DFT results

[PBEsol] MoTc2Si (space group P4/mmm, #123), (1 1 1)-oriented surface: surface energy = 2.74 J m⁻²
[rev-vdW-DF2] In2Sb2B3N3Te6 (space group P3): calculated bandgap = 0.14 eV
[G₀W₀@r²SCAN] GeNbCl5F3 (space group P-1, #2): calculated smallest vertical QP gap minus fundamental QP gap (G₀W₀ without e–h interaction) = 0.03 eV
[HSE06] LiTiNbO5 (space group I4/m): calculated smallest direct band-gap energy Eg,dir = 3.50 eV
[ensemble Monte Carlo (on r²SCAN's valleys corrected by HSE06)] CdI2-type germanium(IV) sulfide, bands: hse06, direction: fastest, kelvin: 300, field: 100, length: 50: electron peak velocity v_peak = 1.22 10⁷ cm/s, field E at which electron vd reaches 90% of v_max = 140 kV/cm, relative decrease in electron velocity between the peak-velocity field and twice that field = 13 %, electron drift velocity at 100 kV/cm = 0.93 10⁷ cm/s, mean electron energy ⟨E⟩ (F = 100 kV/cm) = 0.071 eV, average electron transit velocity for the first 50 nm traveled in a 100 kV/cm field = 0.89 10⁷ cm/s
[strained cells' levels (r²SCAN, without spin-orbit coupling)] arsenic tritelluride (space group P2_1/c, #14), temperature: 300, bands: hse06, carriers: holes, doping: 19: deformation potential E_def of the valence band = 1.7 eV
[r2SCAN] Al2Sn3F12 (space group P-3m1, #164): E_f = -3.01 eV per atom
[vdW-DF3-opt2] La2Ge3Te5Se5 (space group Pmn2_1, #31): cell volume per atom = 27.7 Å3/atom
[r2SCAN] Pt7I8Br6 (space group Cmce, #64): net magnetization = 0.00 μ_B/atom
[r2SCAN] NaAuS (space group C2/m, #12): E_f = -0.76 eV per atom
[r2SCAN] Ni2Ga2Al (space group P-3m1), (11-20) surface, no spin: surface energy = 1.59 J m⁻²
[r2SCAN] Sr2RhCd (space group Fm-3m, #225), (1 1 0)-oriented surface: surface energy = 0.29 J m⁻²
[r2SCAN] rock-salt CaTe (space group Fm-3m), temperature: 300: LTC in the direction of easiest heat flow at 300 K from the phonon Boltzmann equation at the r2SCAN level = 10.01 W/mK, Tr(κL)/3 of the isotopically pure material at 300 K (BTE, r2SCAN functional) = 10.41 W/mK, four-phonon scattering fraction for heat-carrying modes at 300 K from the Boltzmann transport equation with r2SCAN = 13.4 %, MFP below which phonons contribute 50% of κ_lat at 300 K (r²SCAN, BTE) = 48.6 nm, lattice contribution to the thermal conductivity along a at 300 K (Boltzmann transport, r2SCAN functional) = 10.01 W/mK, κL along b at 300 K (r2SCAN, phonon BTE) = 10.01 W/mK
[r2SCAN] Cs2AlTi2BO8 (space group Pna2_1, #33), (0 1 0)-oriented surface: surface energy = 0.74 J m⁻²
[r2SCAN] orthorhombic-I hafnia (space group Pbca, #61): calculated smallest direct band-gap energy Eg,dir = 5.00 eV [measured: HfO2 (monoclinic, P21/c): smallest direct gap 5.61 eV (powder, 300 K, diffuse reflectance)]
[r²SCAN+rVV10] Cs3KNa2Y2(O2)F10 (space group Immm, #71), (1 0 1)-oriented surface: surface energy = 0.49 J m⁻²
[r²SCAN+rVV10] lithium telluride (space group P6_3/mmc, #194): net magnetization = 0.00 μ_B/atom
[r2SCAN] HfZrRuPtSb2 (space group Pmm2), (021) surface (remark: may be polar): surface energy = 1.81 J m⁻²
[SCAN] LiBa2SrGaP2H2S (space group Pmm2): calculated bandgap = 1.23 eV
[PBEsol] Cu3SiH (space group Pm-3m, #221): modulus of elasticity in shear = 39 GPa, tensile modulus = 109 GPa
[r2SCAN] ScGaO3 (space group R3m, #160): cell volume per atom = 11.0 Å3/atom
[r2SCAN] Mg4HgSiB4 (space group P-6m2, #187): modulus of elasticity in shear = 61 GPa, tensile modulus = 153 GPa
[r2SCAN] Al2SiO5 (space group I4_1/amd, #141), temperature: 600: c-axis κ_lat at 600 K from first-principles Boltzmann transport (r²SCAN) = 4.70 W/mK
[r2SCAN] La6(B3O9)(BO3)3 (space group Pm): net magnetization = 0.00 μ_B/atom